Compound & Space group & System & Theory & Computed energy band gap [eV] & measured \\
\hline
Sc3C2 & P-3m1 & - & DFT-r2SCAN & 0.00 & - \\
Ga3AlN4 & P3m1 & -1.2% biaxial strain in the (0001) plane & DFT (LDA) & 2.56 & Ga3AlN4 (alloy, P63mc): band gap = 3.95 eV (film, 106 nm, 300 K, spectroscopic ellipsometry) \\